First-principles data

Experiment gives unstrained RbFeSe2 (C2/c) an ordered moment of 2.66 μB (powder, for Fe, neutron diffraction). At the hybrid DFT (HSE06) level, RbFeSe₂ (space group C2/c) ((010) biaxial strain, ε_∥ = +1.6%, ε_⊥ = 0) shows an ω_max(Γ) of the simulation cell of 296.9 1/cm, a maximum local spin moment of 3.756 μB, a strain energy per atom of 2.142 meV/atom and a mean biaxial stress (tension positive) of 0.653 GPa.